Calculations on the barium lanthanum oxide BaLaO (P4/nmm) with DFT-PBEsol yield an average volume per atom of 37 Å^3/atom.

Calculations on Ti6ON2 (P-31m) with r²SCAN+rVV10 yield an average volume per atom of 12 Å^3/atom.

Calculations on BBaS₃ (P2₁/c) with r²SCAN+rVV10 yield an average volume per atom of 28 Å^3/atom.

With r²SCAN+rVV10, we obtain for the dysprosium indium selenide Dy₃InSe₂ (Immm) an average volume per atom of 25 Å^3/atom.

With DFT-HSE06, we obtain for the barium molybdenum oxide Ba₃Mo₂O₉ (R3̄m) an average volume per atom of 14 Å^3/atom.

With optB86b-vdW, we obtain for Pb4GeTe5 (R-3m) an average volume per atom of 33 Å^3/atom.

Calculations on V40Si10C21 (Amm2) (no spin) with DFT-r2SCAN yield an average volume per atom of 11 Å^3/atom.

Calculations on the cerium hafnium oxide CeHf₇O₁₆ (P1̄) with DFT-r2SCAN yield an average volume per atom of 12 Å^3/atom.

Calculations on the molybdenum nitride Mo₄N₃ (P6₃/mmc) with DFT-r2SCAN yield an average volume per atom of 11 Å^3/atom.

With r²SCAN+rVV10, we obtain for C₆N₆O₃ (P2₁/c) an average volume per atom of 12 Å^3/atom. In the lab, it shows a volume of 13.90 Å³/atom (293 K, diffraction).

With r²SCAN+U, we obtain for the magnesium nickel vanadium oxide Mg₂₄Ni₇VO₃₂ (Pm3̄m) an average volume per atom of 9 Å^3/atom.

With DFT-r2SCAN, we obtain for the manganese cobalt silicide Mn₂Co₃Si (P3̄m1) an average volume per atom of 11 Å^3/atom.

Calculations on NpPd2Si2 (I4/mmm) with DFT-r2SCAN yield an average volume per atom of 17 Å^3/atom.

Calculations on Al31Sn (Pm-3m) with DFT-r2SCAN yield an average volume per atom of 16 Å^3/atom.

With r²SCAN+U, we obtain for NdCoB5O10 (P21/c) an average volume per atom of 9 Å^3/atom. In the lab, NdCoB5O10 (P21/c) shows a volume of 9.17 Å³/atom (diffraction).

Calculations on F₅OSSm₃ (Pm) with DFT-r2SCAN yield an average volume per atom of 15 Å^3/atom.

Calculations on CsTmHgS3 (Cmcm) with r²SCAN+rVV10 yield an average volume per atom of 27 Å^3/atom.

With DFT-r2SCAN, we obtain for intermetallic Cu₂HfIn (Fm3̄m) an average volume per atom of 16 Å^3/atom.

With r²SCAN+rVV10, we obtain for NP-LaPdSn an average volume per atom of 24 Å^3/atom.

With r²SCANh, we obtain for TiS2 (I41md) (no spin) an average volume per atom of 20 Å^3/atom. As measured, TiS2 (C2/m) has a volume of 39.12 Å³/atom (diffraction).

Calculations on Ba15ZnO4F24 (Cm) with DFT-r2SCAN yield an average volume per atom of 21 Å^3/atom.

With DFT-HSE06, we obtain for ScNbO4 (C2/m) an average volume per atom of 14 Å^3/atom.

With r²SCAN+rVV10, we obtain for zinc-blende cadmium telluride an average volume per atom of 35 Å^3/atom. In experiments on it, the volume is 34.01 Å³/atom (diffraction).

With r²SCAN+rVV10, we obtain for La2SbTe3 (P-4m2) an average volume per atom of 31 Å^3/atom.